{"formula": "ordered Zr₀.₅Ti₀.₅B₂", "sg": "P6/mmm", "case": "(112̄0) surface, slab thickness = 4.6 Å", "xc": "LDA", "remark": "doubtful", "DOS within ~0.2 eV of EF [states/eV per atom]": 0.421}
{"formula": "CuMnSeTe", "sg": "Cm", "case": "neutral antisite manganese on the copper sublattice (MnCu), 32-atom simulation cell", "xc": "PBEsol", "mean radial shift ⟨Δr⟩ of the defect's first neighbours (negative if inward) [Å]": 0.051, "displacement d_max of the most displaced host atom [Å]": 0.184}
{"formula": "CsMo₃S₃", "sg": "P6₃/m", "case": "(0001) surface, slab thickness = 8.8 Å", "xc": "HSE06", "theoretical band gap Eg [eV]": 0.2}
{"formula": "Mg2Si", "sg": "P4/nmm", "case": "(100) surface, 6.2 Å film", "xc": "mBEEF", "remark": "doubtful", "DOS within ~0.2 eV of EF [states/eV per atom]": 0.606}
{"formula": "NbVGe₂Sb₂", "sg": "P4mm", "case": "neutral antisite vanadium on the niobium sublattice, 24-site supercell, all Δμ = 0 relative to the elemental phases", "xc": "PBEsol", "ΔEf [eV]": 0.6}
{"formula": "Mg₃Zn₃S₅Se", "sg": "Cm", "case": "neutral antisite zinc on the magnesium sublattice (ZnMg) (next to 4 S), 36-atom simulation cell", "xc": "HSE06", "theoretical maximum gap around the Fermi energy [eV]": 3.527, "theoretical energy separation between the highest filled and lowest empty states [eV]": 3.527}
{"formula": "Zr₂Ag₃", "sg": "I4/mmm", "case": "(110) surface, slab thickness = 9.5 Å", "xc": "HSE03", "theoretical band gap Eg [eV]": 0.0}
{"formula": "PtIn₆", "sg": "P4/mmm", "case": "palladium-on-platinum substitution (PdPt), site fraction 1/4", "xc": "PBEsol", "DOS within ~0.4 eV of EF [states/eV per atom]": 0.472}
{"formula": "PbO", "sg": "P2₁2₁2₁", "case": "(001) surface, slab thickness = 13.0 Å", "xc": "PBEsol", "surface energy γ [J/m^2]": 0.3}
{"formula": "SrAu₂AgAl₂", "sg": "P3̄m1", "xc": "PBEsol", "remark": "without LO-TO splitting", "highest Γ-point phonon frequency [1/cm]": 277}
{"formula": "YH₂Cl", "sg": "P6/mmm", "case": "(112̄0) surface, slab thickness = 7.6 Å", "xc": "r2SCAN", "surface energy γ [J/m^2]": 0.5}
{"formula": "MgRh₂In", "sg": "Cmcm", "xc": "SCAN+rVV10", "remark": "doubtful: it includes the strain energy of another functional's geometry", "formation energy referenced to the P63/mmc phases of Rh₃In and Mg₃In [meV/atom]": -432.6}
{"formula": "Ba₂Nb₅O₉", "sg": "P4/mmm", "xc": "r2SCAN", "unit-cell parameter a [Å]": 4.178, "c-axis length [Å]": 12.25, "measured": "a = 4.171, c = 12.226 Å (diffraction)"}
{"formula": "V₅Mo₄Rh", "sg": "P4/mmm", "case": "(101) surface, slab thickness = 5.9 Å", "xc": "r2SCAN", "E_vac − EF [eV]": 3.7}
{"formula": "Ti₄CuAl₃", "sg": "R3m", "case": "(112̄0) surface, slab thickness = 4.3 Å", "xc": "HSE06", "remark": "doubtful: the k-mesh, or the interpolation on it, may be too coarse", "DOS within ~0.2 eV of EF [states/eV per atom]": 0.576}
{"formula": "BaIr₂Sn₂", "sg": "I4/mmm", "case": "(101) surface, slab thickness = 12.5 Å", "xc": "HSE06", "E_vac − EF [eV]": 3.7}
{"formula": "UNi₄Sn", "sg": "F4̄3m", "case": "neutral tin monovacancy (VSn), 24-atom simulation cell", "xc": "PBEsol", "remark": "doubtful", "M_tot per cell [Bohr magnetons]": 0.489}
{"formula": "Ru₂Ni₃Cu₂", "sg": "R3̄m", "xc": "PBEsol+DMFT", "maximum long-time d-shell magnetic moment in the paramagnetic phase [Bohr magnetons]": 0.328, "maximum equal-time d-shell moment [Bohr magnetons]": 1.577}
{"formula": "Ti₃Ga₂N", "sg": "P4₁32", "xc": "PET-MAD-S 1.6 (machine-learned potential)", "modulus of rigidity (Hill average) [GPa]": 89.31, "Hill-averaged Young's modulus [GPa]": 217.4, "elastic constant C11 [GPa]": 248.6, "elastic constant C12 [GPa]": 68.01, "elastic constant C44 [GPa]": 88.67, "Hill-averaged Poisson ratio": 0.217}
{"formula": "ZrSnS₂Se₂", "sg": "Pmn2₁", "case": "freestanding sheet, 2 layers thick", "xc": "rVV10", "energy of cleavage [J/m^2]": 0.4}
{"formula": "ZnTa₂N₄", "sg": "Fd3̄m", "xc": "mBEEF", "average electron effective mass [m0]": 0.21}
{"formula": "Ti2ZrMoC4", "sg": "R3m", "xc": "PBEsol", "elastic constant C33 [GPa]": 503.7, "elastic constant C44 [GPa]": 207.2, "Hill-averaged Poisson ratio": 0.220, "polycrystalline longitudinal sound velocity [km s⁻¹]": 9.108, "speed of sound (shear waves, polycrystal) [km s⁻¹]": 5.459, "elastic Debye temperature θD [K]": 818.2}
{"formula": "BeCdSe₂", "sg": "I4̄2d", "case": "magnesium-on-beryllium substitution (MgBe), site fraction 1/8", "xc": "MACE-MPA-0 (machine-learned potential)", "ΔE_sub [eV]": -0.9}
{"formula": "Ni₂AuSn₂", "sg": "P3m1", "case": "(112̄0) surface, slab thickness = 4.3 Å", "xc": "r2SCAN", "surface energy γ [J/m^2]": 1.0}
{"formula": "Sc₄BiTe₃", "sg": "Cmmm", "xc": "PBEsol", "theoretical band gap Eg [eV]": 0.0}
{"formula": "Fe2Ni9As", "sg": "P4/mmm", "case": "Sn substituting for As, 1 in 4", "xc": "r2SCAN", "DOS within ~0.4 eV of EF [states/eV per atom]": 0.633, "DOS spin polarization near EF [%]": -48.89, "M_tot per cell [Bohr magnetons]": 46.79, "largest atomic spin magnetic moment [Bohr magnetons]": 3.261}
{"formula": "Ta2O5", "sg": "Cmmm", "case": "Mo substituting for Ta, 12.5% Mo", "xc": "HSE06", "M_tot per cell [Bohr magnetons]": 1, "largest atomic spin magnetic moment [Bohr magnetons]": 0.859}
{"formula": "AlVO₄", "sg": "Pnc2", "case": "neutral antisite aluminum on the vanadium sublattice (Al_V), 24-atom simulation cell", "xc": "PBEsol", "M_tot per cell [Bohr magnetons]": 2, "largest atomic spin magnetic moment [Bohr magnetons]": 0.334}
{"formula": "VCoNi₂Si₅", "sg": "Imm2", "xc": "LDA", "remark": "doubtful: it includes the strain energy of another functional's geometry", "formation energy from the elements [eV/atom]": -0.5}
{"formula": "Na2LiScCl6", "sg": "R3", "case": "neutral Sc vacancy, 40-atom cell", "xc": "r2SCAN", "mean radial shift ⟨Δr⟩ of the defect's first neighbours (negative if inward) [Å]": -0.166, "displacement d_max of the most displaced host atom [Å]": 0.816}
{"formula": "Mo₆C₂AsP", "sg": "Amm2", "xc": "HISS", "DOS within ~0.4 eV of EF [states/eV per atom]": 0.499}
{"formula": "Ta₅GaSi₂", "sg": "Fmmm", "case": "zinc-on-gallium substitution (ZnGa), site fraction 1/4", "xc": "PBEsol", "ΔE_sub [eV]": 0.9}